Computed values

r²SCAN predicts that La₃CoSiS₇ (P6₃, #173) has a volume dependence of the magnetic moment, ∂ln m/∂ln V of -0.02 and a bulk modulus of 67.0 GPa.
r²SCAN predicts that Zr₂Co₂Pt (P4/mbm, #127) has a volume dependence of the magnetic moment, ∂ln m/∂ln V of 2.71 and a bulk modulus of 160 GPa.
r²SCAN gives 12442-type KCa₂Fe₄As₄F₂ a volume dependence of the magnetic moment, ∂ln m/∂ln V of 0.45 and a bulk modulus of 50.4 GPa.
r²SCAN predicts that W₂FePt (P4/mmm, #123) has a volume dependence of the magnetic moment, ∂ln m/∂ln V of 1.52 and a bulk modulus of 271 GPa.
r²SCAN gives TiVN₂ (P4/mmm, #123) a volume dependence of the magnetic moment, ∂ln m/∂ln V of 0.99 and a bulk modulus of 283 GPa.
r²SCAN gives MnCoRhGa (F4̄3m, #216) a volume dependence of the magnetic moment, ∂ln m/∂ln V of 0.71 and a bulk modulus of 169 GPa.
r²SCAN gives Ba₃TaO₆ (C2/m, #12) a volume dependence of the magnetic moment, ∂ln m/∂ln V of 0.30 and a bulk modulus of 88.5 GPa.
r²SCAN predicts that Gd₂Si₂O₇ (C2/m, #12) has a volume dependence of the magnetic moment, ∂ln m/∂ln V of 0.01 and a bulk modulus of 137 GPa.
r²SCAN predicts that Mg2FeIr5B2 (P4/mbm) has a volume dependence of the magnetic moment, ∂ln m/∂ln V of 0.61 and a bulk modulus of 237 GPa.
r²SCAN gives CeZn2 (Imma) a volume dependence of the magnetic moment, ∂ln m/∂ln V of 0.64 and a bulk modulus of 49.0 GPa.
r²SCAN+U predicts that BaSrCaFeO₆ (F4̄3m, #216) has a volume dependence of the magnetic moment, ∂ln m/∂ln V of 0.24 and a bulk modulus of 121 GPa.
r²SCAN+U predicts that Sr₃TiTaO₇ (Imm2, #44) has a volume dependence of the magnetic moment, ∂ln m/∂ln V of -0.04 and a bulk modulus of 139 GPa.
r²SCAN gives La2CrO2Se2 (P-1) a volume dependence of the magnetic moment, ∂ln m/∂ln V of 0.27 and a bulk modulus of 75.7 GPa.
r²SCAN gives La₂Ni₃RhSi₄ (P4̄m2, #115) a volume dependence of the magnetic moment, ∂ln m/∂ln V of 2.95 and a bulk modulus of 133 GPa.
r²SCAN gives Mn₂Co₂NiIrGa₂ (P4̄m2, #115) a volume dependence of the magnetic moment, ∂ln m/∂ln V of 0.56 and a bulk modulus of 190 GPa.
r²SCAN predicts that La₂FeGa₂Ge₄ (I4/mmm, #139) has a volume dependence of the magnetic moment, ∂ln m/∂ln V of 0.76 and a bulk modulus of 76.4 GPa.
r²SCAN predicts that Y2TiNi4Ge3 (P-4m2) has a volume dependence of the magnetic moment, ∂ln m/∂ln V of 1.84 and a bulk modulus of 132 GPa.
r²SCAN+U gives Ni3Cr2Sb(PO4)6 (R3) a volume dependence of the magnetic moment, ∂ln m/∂ln V of 0.57 and a bulk modulus of 142 GPa.
r²SCAN gives SrIrO₃ (C2/c, #15) a volume dependence of the magnetic moment, ∂ln m/∂ln V of 0.21 and a bulk modulus of 188 GPa. In the lab, SrIrO3 (Pnma) shows a bulk modulus of 187.1 GPa.
r²SCAN gives RuIrO4 (I41md) a volume dependence of the magnetic moment, ∂ln m/∂ln V of 3.08 and a bulk modulus of 277 GPa.
r²SCAN+U predicts that SrFeBP2O8(OH)2 (C2/c) has a volume dependence of the magnetic moment, ∂ln m/∂ln V of 0.01 and a bulk modulus of 82.9 GPa.
r²SCAN predicts that Sc₂Rh₃Ir₃B₄ (P2/m, #10) has a volume dependence of the magnetic moment, ∂ln m/∂ln V of 0.49 and a bulk modulus of 251 GPa.
r²SCAN gives Ba₅Ga (P4/mmm, #123) a volume dependence of the magnetic moment, ∂ln m/∂ln V of 0.13 and a bulk modulus of 11.7 GPa.
r²SCAN+U gives TiV₃Sb₂(PO₄)₆ (P1, #1) a volume dependence of the magnetic moment, ∂ln m/∂ln V of 0.05 and a bulk modulus of 76.0 GPa.